Computed values

formula, space group, case, experimental value, functional, result
ferroelectric sodium nitrite, -, -0.5% isotropic strain within the (010) plane, -, DFT-PBEsol, effective mass of electrons 2.81 m_0
TiGa2, P6/mmm, -, -, PET-OMat-S (machine-learned potential), lowest ω_opt(Γ) (< 0 if imaginary) 64.86 cm^-1
Pt2Cu3, P-3m1, -, -, EAM (force field), average volume per atom 13.8 A^3/atom
ordered Cd0.5Hg0.5S, P3m1, -, -, DFT-PBEsol, bulk modulus B 61 GPa
rock-salt TiC, Fm-3m, -, volume = 10.13 Å³/atom (diffraction), PET-OMAD-S (machine-learned potential), average volume per atom 9.9 A^3/atom
wurtzite beryllium selenide, -, -, -, DFT-PBEsol, c13 32.59 GPa; c33 182.2 GPa; c44 44.16 GPa; VRH Poisson's ratio 0.230; polycrystalline P-wave velocity 5.900 km/s; transverse elastic wave velocity in the polycrystal 3.495 km/s
SnPbTe2, P4/mmm, -, -, PET-OMAD-S (machine-learned potential), bulk modulus B 43 GPa
3C-silicon carbide, F-43m, -0.8% strain applied along the [110] axis, -, MACE-MPA-0 (machine-learned potential), "E_strained − E_unstrained 0.850 meV/atom; σ (uniaxial, tension positive) -3.230 GPa"
sodium indate (NaInO2), R-3m, "-2.25% [0001] uniaxial strain, lateral dimensions fixed", -, DFT-PBEsol, "E_strained − E_unstrained 3.310 meV/atom; σ (uniaxial, tension positive) -3.446 GPa"
CsCl-type NiGa, -, -, -, DFT-PBEsol, density of states N(E) averaged over approximately E_F ± 0.2 eV 0.425 states/eV per atom; average Fermi velocity 7.037 10⁵ m/s; G_Hill 48.50 GPa; E_Hill 133.3 GPa; c11 198.8 GPa; c12 165.5 GPa
Ru3Rh, P-6m2, -, -, DFT-PBE, density of states N(E) averaged over approximately E_F ± 0.2 eV 0.820 states/eV per atom; average Fermi velocity 5.520 10⁵ m/s
α-gallium oxide, R-3c, -, "band gap = 5.1 eV (α, corundum)", HSE06@PBE, computed band gap 4.41 eV
CuPt-ordered In0.5Ga0.5P, -, -, -, DFT-r2SCAN, orientationally averaged effective hole mass (harmonic average) 0.203 m_0
InBSb2, P-4m2, -, -, DFT-PBEsol, c44 35.91 GPa; VRH Poisson's ratio 0.313; empirical Vickers hardness estimate 4.021 GPa; polycrystalline P-wave velocity 4.030 km/s; transverse elastic wave velocity in the polycrystal 2.101 km/s; θ_D from elastic constants 238.1 K
rutile SnO2, P42/mnm, -3% biaxial strain in the (001) plane, "unstrained SnO2 (rutile type, P42/mnm): a = 4.75, c = 3.19 Å; unstrained SnO2 (rutile, P42/mnm): density = 6.85 g/cm³", DFT-PBEsol, a-axis lattice constant 4.628 Å; c-axis lattice parameter 3.291 Å; mass density 7.103 g cm⁻³; mean distance to the closest neighbouring atom 2.010 Å; minimum first-shell coordination distance d_min of O 2.010 Å; longest O bond length in the first coordination shell 2.073 Å
cubic Laves phase lanthanum dialuminide, Fd-3m, -, -, DFT-PBEsol, electron-phonon interaction constant lambda 0.641; electron MFP at room temperature 3.994 nm